DFT results

Stillinger-Weber (force field) predicts that ordered Zn₀.₇₅Hg₀.₂₅Te [P-43m, No. 215] has an elastic Debye temperature θD of 190.2 K.
GGA-PBEsol gives neutral H at an interstitial site (Hᵢ) in Ba1 O3 Ti1 [Pm, No. 6] (30-atom cell, from the pure elements) a ΔEf of 0.84 eV.
GGA-PBE predicts that the (11-20) surface of Bi1 Ni1 Pd1 Sb1 [P3m1, No. 156] (8.3 Å film) has a surface energy γ of 0.71 J m⁻².
GGA-PBE gives ordered Ga₀.₇₅Al₀.₂₅As₀.₅P₀.₂₅Sb₀.₂₅ [Pm, No. 6] a mass density of 4.571 g cm⁻³, a mean nearest-neighbour distance of 2.466 Å, a cell parameter a of 7.099 Å, a lattice constant b of 4.103 Å, a c of 13.65 Å and a cell angle beta (conventional cell) of 100.0 °.
GGA-PBEsol gives the (100) surface of alpha-cristobalite SiO2 [P43212] (12.6 Å film) a CBM depth below vacuum of 4.37 eV. Experiment gives SiO2 (amorphous) an electron affinity of 0.9 eV (300 K, approximate).
r²SCAN gives the (110) surface of half-Heusler ScAuSn [F-43m, No. 216] (16.1 Å film) a surface energy γ of 1.45 J m⁻².
GGA-PBE predicts that the (010) surface of Si1 Ti1 [Cmmm, No. 65] (12.6 Å film) has a vacuum work function of 3.58 eV.
r²SCAN predicts that γ-P₃N₅ [Imm2, No. 44] has a cell parameter a of 2.611 Å, a lattice constant b of 12.90 Å, a c of 4.420 Å, a mass density of 3.635 g cm⁻³, a mean nearest-neighbour distance of 1.658 Å and a separation of the closest pair of atoms of 1.569 Å. When it is measured, a = 2.613, b = 12.872, c = 4.4 Å (diffraction, on the paper's own axes) and the density is 3.65 g/cm³ (γ).
PBE+D3 gives a Bi atom occupying a Sn lattice site (Bi_Sn) (next to 2 S and 4 Se) in a sheet of Ge1 S1 Se5 Sn2 (1 in 6) (remark: doubtful: it includes the strain energy of another functional's geometry) a substitution energy E_sub of 0.97 eV.
GGA-PBE predicts that a neutral Al vacancy (site 3 of 4) in InAlP2 [R3m] (48-atom cell, from the pure elements) has a ΔEf of 4.87 eV.
r2SCAN+D3(BJ) predicts that a sheet of MoReS4 [C2/m] (1 layer) has a vacuum work function of 4.56 eV.
GGA-PBEsol predicts that the (110) surface of L21 ScCu₂In (8.9 Å film) has a mean nearest-neighbour distance of 2.702 Å, a film thickness measured between the outermost atomic centers of 6.934 Å and a separation of the closest pair of atoms of 2.695 Å.
DFT-LDA gives the (11-20) surface of Cl1 F1 Pb1 [P6₃/mmc, No. 194] (8.5 Å film) (remark: doubtful: it includes the strain energy of another functional's geometry) a surface energy γ of 0.49 J m⁻².
r2SCAN+rVV10 predicts that Pb3 Sn1 Te4 [Pm-3m, No. 221] (remark: doubtful: the gap is so narrow that the bands may be inverted) has a direction-averaged hole mass mh (harmonic mean) of 0.029 m0.
GFN1-xTB (tight binding) gives Al7 As2 P3 Sb2 [P1, No. 1] a compression modulus of 70 GPa.
HSE06@PBE predicts that neutral interstitial Mg (Mgᵢ) in Ca1 F6 Mg1 Rb2 [Fm-3m, No. 225] (30-atom cell) has a calculated largest spacing between adjacent energy levels near the Fermi level of 6.353 eV and a calculated energy gap between occupied and unoccupied states of 2.172 eV.
GGA-PBE predicts that the (010) surface of Ta1 Ti1 W2 [Cmm2, No. 35] (4.5 Å film) (remark: doubtful: it includes the strain energy of another functional's geometry) has a surface energy γ of 2.67 J m⁻².
GGA-PBE predicts that a (110) film of CoPt (about 11 Å thick, with Pd for the outermost Pt) has a vacuum work function of 4.73 eV.
GGA-PBEsol gives GaAl2P3 [Imm2] a calculated largest spacing between adjacent energy levels near the Fermi level of 1.462 eV and a calculated energy gap between occupied and unoccupied states of 1.462 eV.
r²SCAN predicts that the (100) surface of B1 La1 Ni1 P1 [P4/nmm, No. 129] (12.1 Å film) has a surface energy γ of 1.13 J m⁻².
r²SCAN predicts that a Pb atom occupying a Ga lattice site (Pb_Ga) (site 1 of 3) in B1 Ga1 N2 [P3m1, No. 156] (1 in 12) has a total magnetic moment per cell of 1 μB and a maximum atom-resolved spin moment of 0.310 μB.
PBE+D3(BJ) gives an atomically thin sheet of Bi2Te3-type In₂Te₃ [R-3m, No. 166] (2 layers) a N(E) within ~0.2 eV of EF of 0.357 states/eV per atom.
GGA-PBEsol gives Hg1 K4 P2 [R-3m, No. 166] a ΔEf of -0.37 eV per atom.
r²SCAN gives the (100) surface of CsCuCl2Br [Cmcm] (14.5 Å film) a vacuum work function of 5.57 eV.
GGA-PBE predicts that luzonite-type In₀.₂₅Ga₀.₇₅N has a ΔEf of -0.28 eV per atom.
RPBE+D3 gives an atomically thin sheet of ordered InSe₀.₅S₀.₅ [R3m, No. 160] (4 layers) (remark: doubtful) a CBM depth below vacuum of 5.03 eV.
r2SCAN+D3(BJ) gives an atomically thin sheet of I1 Mo1 P1 [P6₃mc, No. 186] (1 layer) an energy of cleavage of 0.92 J m⁻².
DFT-LDA predicts that a (11-20) slab of ordered GaAs₀.₅Sb₀.₅ (about 8 Å thick ({110} on the underlying cubic axes)) has a calculated minimum direct band gap of 0.880 eV.
GGA-PBE predicts that the (110) surface of Cr1 N3 Ti2 [I4/mmm, No. 139] (4.2 Å film) has a vacuum work function of 3.07 eV.
GGA-PBEsol predicts that orthorhombic FeB₄ has a ΔEf of -0.23 eV per atom.
MACE-MPA-0+D3(BJ) (machine-learned potential) gives ordered Sb₂Se₁.₅Te₁.₅ [Pm, No. 6] a shear modulus (VRH average) of 17.11 GPa, a Young's modulus E in the Hill approximation of 44.10 GPa and a Poisson's ratio (Hill) of 0.289.
r²SCAN predicts that neutral O at an interstitial site (Oᵢ) in ordered Ga₀.₅Al₀.₅P₀.₅As₀.₅ [Pmm2, No. 25] (32-atom cell) has a calculated largest spacing between adjacent energy levels near the Fermi level of 1.638 eV and a calculated energy gap between occupied and unoccupied states of 1.638 eV.